First-principles data

Within r2SCAN+rVV10, trigonal Sn₆C₅Ge [#156] is found to have an a of 3.650 Å and a length of lattice vector c of 18.36 Å.
the tetragonal KO₄Br (001) surface [#88] (13.0 Å thick) was studied in DFT (PBEsol), where its CBM depth below vacuum equals 4.50 eV.
Within DFT (PBE), the alpha-elemental tin (111) surface [#227] (15.1 Å thick hydrogen-passivated film) is found to have an ionization energy of 4.32 eV.
Experiment gives bulk Lu2Si2O7 (C2/m) an optical gap of 7.15 eV (10 K, exciton peak in synchrotron VUV luminescence excitation). Within HSE06 hybrid DFT, the thortveitite-type lutetium disilicate (110) surface (15.9 Å thick) is found to have a theoretical direct band gap of 5.797 eV.
A 2D sheet of orthorhombic PbSn₃O₄ [#25] (1-layer) was studied in PBE+D3(BJ), where its energy of cleavage equals 0.53 J m-2.
Within DFT (PBEsol), hexagonal zirconium monogermanide [#194] is found to have an a of 3.758 Å, a length of lattice vector c of 6.793 Å, a ρ of 6.551 g/cm3, a mean nearest-neighbour distance of 2.755 Å and a shortest nearest-neighbor distance of 2.755 Å.
Within PET-OMAD-S (machine-learned potential), Cs2PdBr4 [P4/mmm] is found to have a formation energy per atom of -1.32 eV per atom.
Measurements on In2Ge2O7 (C2/m) find a = 6.647, b = 8.773, c = 4.918 Å (300 K, X-ray diffraction, on the paper's own axes). monoclinic indium digermanate was studied in DFT (PBEsol), where its a equals 6.646 Å, its b-axis lattice constant equals 8.847 Å and its length of lattice vector c equals 4.956 Å.
orthorhombic CaPbZr₂O₆ [#25] was studied in WC, where its theoretical band gap equals 3.24 eV.
In the lab, AlN (P63mc) shows an ionisation energy of 9.5 eV (air-exposed epitaxial film, unchanged after sputter and anneal, synchrotron ARUPS). Within r2SCAN+rVV10, the zincblende aluminium nitride (110) surface (4.6 Å thick) is found to have an ionization energy of 5.33 eV.
Within DFT-LDA, neutral antisite chlorine on the iodine sublattice in rhombohedral cesium dichloroiodate [#166] (32 atoms per supercell) is found to have a mean radial displacement of the defect's first coordination shell (positive outward) of -0.247 Å and a maximum atomic displacement in the host lattice of 0.247 Å.
Within DFT (PBEsol), the rhombohedral Na₂Li₄InSb (10-10) surface [#166] (6.9 Å thick) is found to have a mean nearest-neighbour distance of 2.829 Å, a geometric slab thickness excluding atomic radii of 7.525 Å and a shortest nearest-neighbor distance of 2.623 Å.